gamma-Mg2GeO4: calculated and measured properties

Highest zone-center phonon (calculated without LO-TO splitting). Calculations give 878.2 cm⁻¹ with rigid-ion Morse (force field), 746.7 cm⁻¹ with PET-OMAD-S (machine-learned potential), 818.1 cm⁻¹ with HISS, 811 cm⁻¹ with r²SCAN0, 783 cm⁻¹ with HSE06, 679.5 cm⁻¹ with vdW-DF2, 700.5 cm⁻¹ with BLYP, 716.9 cm⁻¹ with PET-OMat-S (machine-learned potential), 743.9 cm⁻¹ with PBEsol and 771 cm⁻¹ with r²SCAN. Measurements give 777 cm⁻¹ (powder, Raman).

C11. Calculations give 302.2 GPa with r²SCAN, 254.9 GPa with SevenNet-0 (machine-learned potential), 298.9 GPa with HSE06, 258.2 GPa with MACE-MPA-0 (machine-learned potential), 281.1 GPa with PBEsol and 257.1 GPa with rigid-ion Morse (force field). Experiment gives 300 GPa (spinel, single crystal, 298 K).

Transverse speed of sound. Calculations give 4.807 km/s with PBEsol, 4.996 km/s with HSE06, 4.484 km/s with rigid-ion Morse (force field), 4.581 km/s with SevenNet-0 (machine-learned potential), 4.999 km/s with r²SCAN, 4.745 km/s with MACE-MPA-0 (machine-learned potential) and 4.99 km/s with r²SCAN, from the elastic constants. In the lab it is 4.9 km/s (spinel, polycrystal).